DFT results

[r²SCAN] Ba3Sc2O6 (space group #139): shear modulus = 49 GPa, E = 126 GPa
[r²SCAN] Sc4HfN5(010) (space group #71): vacuum work function = 2.29 eV
[Boltzmann equation in r2SCAN+rVV10] Bi2Te3 (space group R-3m) (remark: relaxed again to a volume 8% larger than its try's): ratio of coherence conductivity κc to total lattice thermal conductivity κL at 300 K (BTE with the r2SCAN functional) = 5.01 %, ratio of κL in the most conductive direction to that in the least conductive at 300 K (Boltzmann transport, r²SCAN) = 2.93, lattice contribution to the thermal conductivity along the least conducting axis at 300 K, calculated by solving the BTE with the r²SCAN functional = 0.75 W/m·K, r2SCAN Boltzmann-equation mean phonon linewidth relative to frequency at 300 K = 2.10 %, average κ_lat (r2SCAN+vdW, 300 K) = 1.72 W/m·K [experiment: thermal conductivity 1.5 W/(m K)]
[MPB, on r2SCAN with the gap of HSE06] HgGa4P4Se (space group Cm): minimum center-to-center spacing of two waveguides at a wavelength of 1550 nm = 1169 nm
[r²SCAN] Y3MgN (space group Pm-3m): V/N = 23.2 Å3/atom
[r²SCAN] MgHg4S5 (space group #119): EPC constant λ at a p-type doping level of 0.05 holes/atom (r2SCAN) = 0.158, logarithmic average frequency of the Eliashberg function α²F(ω) from r2SCAN with 0.05 doped holes per atom = 6.1 meV, anisotropic Tc at a doping of 0.05 holes per atom (r2SCAN) = 0.0 K, r2SCAN Tc for p-type doping of 0.05 holes per atom = 0.0 K
[r²SCAN] Mg2Ge2As3P (space group #5): V/N = 24.0 Å3/atom
[r2SCAN+rVV10] CaCu2O2 (space group I41/amd): shear modulus = 33 GPa, E = 89 GPa
[GGA-PBEsol] TaSiAs (space group #129): E_form = -0.59 eV per atom
[DD-r2SCANH with spin-orbit coupling] monoclinic lanthanum orthovanadate: calculated VBM–CBM gap = 6.10 eV [experiment: band gap 3.4 eV (monoclinic monazite, powder, 300 K, diffuse reflectance)]
[r²SCAN] YPt2 (space group Fd-3m): root-mean-square Fermi speed ⟨v_F²⟩^(1/2) = 4.74 10⁵ m/s, a-axis plasma energy ħω_p = 3.74 eV, intraband plasma frequency for b-axis polarisation = 3.74 eV, plasma frequency ωp along c = 3.74 eV
[anisotropic Eliashberg theory in r2SCAN] Sc6Se2S (space group #14): superconducting transition temperature from anisotropic Eliashberg theory with the r2SCAN functional = 0.0 K
[perturbation theory (r2SCAN)] MgHg2S3 (space group #44): ε∞ used in AMSET = 6.5
[r²SCAN] SrNi2Ir3 (space group #191): E_form = -0.16 eV per atom
[r2SCAN+rVV10] BiSc3Te2 (space group #166): E_form = -1.20 eV per atom
[r²SCAN] Mg3Ni2Ga (space group #227): total magnetic moment per atom = 0.00 μ_B/atom
[anisotropic Eliashberg theory in r2SCAN] HfZr5N3 (space group #65): superconducting transition temperature from anisotropic Eliashberg theory with the r2SCAN functional = 0.9 K
[HSE] Lu2GeO5 (space group #15): calculated lowest direct bandgap = 5.55 eV
[AMSET without the carriers' screening of phonons (r2SCAN's bands fitted to HSE06's, with spin-orbit coupling)] CuBS2 (space group #122): hole mobility at 600 K (AMSET) = 33 cm²/Vs, (S²σ)_max for hole doping (AMSET, T = 600 K) = 38.0 μW/(cm K²), p-type Seebeck coefficient S (10¹⁹ cm⁻³, 600 K, AMSET) = 497 μV/K, peak p-type ZT at 600 K with an assumed lattice thermal conductivity = 0.94, hole mobility μh at 600 K along the second-highest-mobility axis (AMSET) = 33 cm²/Vs, Fröhlich scattering rate for holes in the pristine material at 600 K = 43.2 per ps
[r2SCAN+rVV10] β-stannous sulfide (space group #63): density = 5.25 g/cm3, energy above the convex hull of competing phases = 23 meV atom⁻¹, cohesion energy = 3.77 eV per atom [experiment: SnS (Pnma): cohesive energy 682 kJ/mol (heats of formation); SnS (herzenbergite, Pnma): density 5.2 g/cm³ (from X-ray cell)]
[r²SCAN] SrNi3Ge2(10-13) (space group #194), spin polarization neglected: vacuum work function = 3.81 eV
[r²SCAN] C36 Laves phase MgNi2: density = 6.14 g/cm3, energy above the convex hull of competing phases = -66 meV atom⁻¹, cohesion energy = 3.84 eV per atom, electronic density of states at the Fermi level N(EF) = 0.75 per eV per atom
[r2SCAN+rVV10] melilite-type Na2LiBe2F7: bulk elastic modulus = 45 GPa
[r²SCAN] Pd5ZnP (space group P4/mmm): E_form = -0.51 eV per atom